DFT results

[hybrid DFT (HSE06)] Sc2MnRh3 [Cmmm], (010) surface, 13.1 Å film: magnetic moment per atom = 0.8 μB/atom
[DFT-PBEsol] Mn2Au9Ag [P4/mmm, No. 123], neutral manganese antisite on the gold site (MnAu) (site 1 of 4), 24 atoms per supercell (remark: not the ground state): DOS within ~0.4 eV of EF = 0.457 states/eV per atom, spin polarization around the Fermi energy = -38.69 %, net spin magnetic moment per cell = 21.99 Bohr magnetons, largest on-site spin moment = 4.191 Bohr magnetons
[hybrid DFT (HSE06)] Ni3InSnSe2 [R-3m, No. 166], tellurium incorporated on the selenium sublattice (TeSe), 1/8 substitution: substitution energy = 0.8 eV
[DFT-PBEsol] Hf2TiNbSi8 [Pm, No. 6], tantalum incorporated on the hafnium sublattice (TaHf) (site 1 of 2), 1/4 substitution: DOS within ~0.4 eV of EF = 0.386 states/eV per atom
[DFT-PBEsol] Ti4SnSiN2 [P-6m2, No. 187]: DOS within ~0.4 eV of EF = 0.564 states/eV per atom
[DFT (r2SCAN)] In5N2P3 [Cm, No. 8], neutral indium vacancy (VIn) (site 2 of 5), 30 atoms per supercell: largest host-atom relaxation distance = 2.399 Å
[r2SCAN+D3(BJ)] WMoSe3Te [Pmm2, No. 25], sulfur incorporated on the selenium sublattice (SSe) (site 2 of 3), 1/12 substitution: cell length a = 3.351 Å, lattice parameter b = 13.36 Å, cell length c = 5.795 Å, mean dopant-site bond length (CN = 3) = 2.418 Å, change in average atomic volume = -0.735 %
[DFT (r2SCAN)] TiNb2Ru4Al [R-3m, No. 166], neutral niobium antisite on the titanium site (NbTi), relative to the pure elements, supercell of 32 atoms: formation enthalpy = 1.4 eV
[PET-OMAD-S (machine-learned potential)] InSn3Te4 [P4/mmm, No. 123], lead incorporated on the tin sublattice (PbSn) (site 1 of 2), 1/12 substitution: substitution energy = -0.1 eV
[DFT-PBEsol] Zr2TiGeO8 [I-4], Ga substituting for Ge, 1 in 4 (remark: doubtful: the moment doesn't fit the electron count, so bands are partly filled on this k-mesh): calculated widest gap in the density of states around EF = 3.186 eV, calculated gap between the highest occupied and lowest unoccupied levels = 0.000 eV
[DFT (r2SCAN)] LuCu2O4 [I41/a, No. 88]: cell length a = 5.564 Å, cell length c = 9.488 Å
[PET-OMat-S+D3(BJ) (machine-learned potential)] Mg2HgZnSe4 [I-42m]: C44 = 23.87 GPa, Poisson's ratio (Hill) = 0.352, longitudinal wave velocity of the polycrystalline aggregate = 3.823 km s⁻¹, isotropic aggregate VS = 1.825 km s⁻¹, Debye characteristic temperature from elastic data = 206.8 K
[HSE06+D3] Sr2TeBr2 [R-3m, No. 166], isolated sheet, 2-layer (remark: doubtful: the cell may not be fully relaxed): cleavage energy Ecl = 0.1 J/m^2
[r2SCAN-L] BaCa3Co2Na2N2 [Fmmm, No. 69] (remark: doubtful: it includes the strain energy of another functional's geometry): enthalpy of mixing ΔH_mix from the P4/mmm end members Ba2CoNaN and Ca2CoNaN = 36.54 meV per atom
[PBEsol+D3] Cd5SSe2Te2 [Cm, No. 8]: effective mass of electrons = 0.06 m_e
[DFT-PBEsol] V6WO12 [R-3, No. 148], neutral tungsten antisite on the vanadium site (W_{V}), relative to the pure elements, supercell of 38 atoms (remark: doubtful: the cell isn't fully relaxed): formation enthalpy = 2.8 eV
[HSE06+BSE] FrCs3H4O4 [P1, No. 1]: index of refraction n at a wavelength of 589 nm accounting for electron-hole attraction = 1.808
[optB88-vdW] RuCo2CuAl4 [P4/mmm], neutral Ru vacancy, 32-atom cell, from the pure elements (remark: doubtful: it includes the strain energy of another functional's geometry): formation enthalpy = 1.4 eV
[MACE-MPA-0 (machine-learned potential)] Cu2ReCo3Si3 [Amm2, No. 38] (remark: doubtful: it relaxed to a cell whose proportions differ from the given one's by over 8%): compression modulus = 191 GPa
[hybrid DFT (HSE06)] Cu2In2SiS6 [Cc, No. 9], neutral silicon vacancy (VSi), relative to the pure elements, supercell of 44 atoms (remark: doubtful: it includes the strain energy of another functional's geometry): formation enthalpy = 4.7 eV
[DFT (r2SCAN)] SnIn2GeP4 [Fmm2, No. 42], neutral indium antisite on the tin site (InSn), 32 atoms per supercell: DOS within ~0.4 eV of EF = 0.142 states/eV per atom
[rev-vdW-DF2] CaPtAl(010) [Pbcm, No. 57], 3.8 Å thin film (remark: doubtful): workfunction = 3.5 eV
[PET-OMat-S (machine-learned potential)] CsKSb3 [Fmmm], neutral K vacancy, 30-atom cell, from the pure elements: formation enthalpy = 1.7 eV
[PET-OMat-S (machine-learned potential)] MnRhAs [P63mc]: cell volume per atom = 15 A^3/atom; vs measured: MnRhAs (P-62m): volume = 15.02 Å³/atom (diffraction)
[CAM-B3LYP] SrVSi2O7 [P21/m, No. 11], niobium incorporated on the vanadium sublattice (Nb_{V}), 1/4 substitution: largest on-site spin moment = 0.790 Bohr magnetons
[optB88-vdW] PdAg4Sn(010) [C2/m, No. 12], 6.4 Å thin film: calculated band-gap energy = 0.0 eV
[rev-vdW-DF2] Pd5In2Ge(100) [Pbam, No. 55], 14.0 Å thin film (remark: doubtful: it includes the strain energy of another functional's geometry): surface energy = 1.2 J/m^2
[DFT (LDA)] MgZnSi2O6 [C2/c], (110) surface, 12.9 Å film: EA = 3.8 eV
[r2SCAN+D3(BJ)] La4Ti3O12 [R-3, No. 148], tin incorporated on the lanthanum sublattice (SnLa) (6-fold site), 1/8 substitution: net spin magnetic moment per cell = 1 Bohr magnetons, largest on-site spin moment = 0.227 Bohr magnetons
[r2SCANh] ScInAlN3 [P3m1, No. 156]: calculated widest gap in the density of states around EF = 1.965 eV, calculated gap between the highest occupied and lowest unoccupied levels = 1.965 eV
[HSE06@PBE] In2AlSb3(010) [Imm2, No. 44], 13.6 Å thin film: EA = 3.5 eV
[DFT (r2SCAN)] Pt3Si [Pnma, No. 62], tin incorporated on the silicon sublattice (SnSi), 1/8 substitution: DOS within ~0.4 eV of EF = 0.289 states/eV per atom